{"formula": "AgMnAl2", "sg": "#123", "xc": "PET-OMat-S (machine-learned potential)", "volume [Å³/atom]": 14.8}
{"formula": "Sn2Ge5C", "sg": "#156", "xc": "GFN1-xTB (tight binding)", "volume [Å³/atom]": 23.0}
{"formula": "KMgBi", "sg": "P4/nmm", "xc": "DFT-PBEsol", "volume [Å³/atom]": 33.0}
{"formula": "ZrSiGe2", "sg": "#156", "xc": "DFT-PBE", "volume [Å³/atom]": 25.4}
{"formula": "Zn2SSe", "sg": "P3m1", "xc": "Stillinger-Weber (force field)", "volume [Å³/atom]": 21.3}
{"formula": "HgPb3STe3", "sg": "#156", "xc": "DFT-PBE", "volume [Å³/atom]": 39.7}
{"formula": "GaAs", "experiment": "volume = 22.59 Å³/atom (diffraction)", "xc": "DFT-PBEsol", "volume [Å³/atom]": 22.7}
{"formula": "Al4ZnMgO8", "sg": "#216", "case": "-3% uniaxial strain parallel to [001]", "xc": "DFT-PBE", "volume [Å³/atom]": 9.7}
{"formula": "In6IrSi2O8", "sg": "#225", "case": "ε_biax = -3.6% in the (001) plane", "xc": "DFT-PBEsol", "volume [Å³/atom]": 14.4}
{"formula": "Cs2RbInF6", "sg": "Fm-3m", "xc": "MACE-MPA-0 (machine-learned potential)", "volume [Å³/atom]": 22.4}
{"formula": "rock salt GeS", "sg": "#225", "experiment": "GeS (Pnma): volume = 20.48 Å³/atom (diffraction)", "xc": "DFT-r2SCAN", "volume [Å³/atom]": 19.6}
{"formula": "CdI2-type HfSe2", "xc": "r2SCAN+rVV10", "volume [Å³/atom]": 25.2}
{"formula": "Zn4CdS5", "sg": "#160", "case": "ε_biax = -2.4% in the (0001) plane", "xc": "PET-OMAD-S (machine-learned potential)", "volume [Å³/atom]": 19.6}
{"formula": "Ni4Pt3", "sg": "#8", "case": "treated as non-magnetic", "xc": "DFT-PBE", "volume [Å³/atom]": 13.0}
{"formula": "Sn3SiO8", "sg": "#65", "case": "ε_biax = +1% in the (100) plane", "xc": "PBE+D3(BJ)", "volume [Å³/atom]": 11.5}
{"formula": "Al2Ga2N3As", "sg": "#8", "case": "+0.75% uniaxial strain parallel to [001]", "xc": "PET-OMAD-S (machine-learned potential)", "volume [Å³/atom]": 13.4}
{"formula": "Al2CoTi3C", "sg": "#227", "xc": "DFT-PBE", "volume [Å³/atom]": 13.3}
{"formula": "TaHfSi2", "sg": "#47", "xc": "PET-OMat-S (machine-learned potential)", "volume [Å³/atom]": 16.7}
{"formula": "IrCaS2O", "sg": "#63", "case": "at a pressure of 7.5 GPa", "xc": "DFT-PBE", "volume [Å³/atom]": 15.4}
{"formula": "rhombohedral Bi", "sg": "R-3m", "experiment": "volume = 35.07 Å³/atom (78 K, diffraction)", "xc": "PET-MAD-S 1.6 (machine-learned potential)", "volume [Å³/atom]": 36.8}
{"formula": "monoclinic NiP2", "sg": "C2/c", "experiment": "volume = 14.59 Å³/atom (diffraction)", "xc": "SevenNet-l3i5 (machine-learned potential)", "volume [Å³/atom]": 14.8}
{"formula": "SnHfS3Se", "sg": "#8", "xc": "PBE+D3(BJ)", "volume [Å³/atom]": 23.1}
{"formula": "Pb5SSe4", "sg": "Immm", "case": "+3.6% uniaxial strain along [001]", "xc": "GFN1-xTB (tight binding)", "volume [Å³/atom]": 25.6}
{"formula": "Zn2CdMgO4", "sg": "#6", "xc": "MACE-MPA-0 (machine-learned potential)", "volume [Å³/atom]": 13.4}
{"formula": "CdTi", "sg": "#166", "experiment": "CdTi (P4/nmm): volume = 18.88 Å³/atom (diffraction)", "xc": "MACE-MPA-0 (machine-learned potential)", "volume [Å³/atom]": 19.1}
{"formula": "AlGaP2", "sg": "#115", "case": "ε_biax = -2.4% in the (100) plane", "xc": "RPBE+D3", "volume [Å³/atom]": 20.2}
{"formula": "Pb3HgSe4", "sg": "R-3m", "xc": "DFT-PBEsol", "volume [Å³/atom]": 26.9}
{"formula": "MoW3GeSi7", "sg": "#38", "case": "ε_biax = +1.5% in the (010) plane", "xc": "PET-OMat-S (machine-learned potential)", "volume [Å³/atom]": 14.1}
{"formula": "cubic perovskite AlBiO3", "sg": "Pm-3m", "xc": "DFT-r2SCAN", "volume [Å³/atom]": 10.6}
{"formula": "Si2CGe", "sg": "#160", "case": "+3% uniaxial strain parallel to [0001]", "xc": "DFT-PBE", "volume [Å³/atom]": 15.3}
{"formula": "MoCl6", "sg": "#229", "xc": "r2SCAN+rVV10", "volume [Å³/atom]": 33.6}
{"formula": "AlGaInP3", "sg": "#156", "case": "-0.75% uniaxial strain parallel to [1-100]", "xc": "GFN1-xTB (tight binding)", "volume [Å³/atom]": 23.0}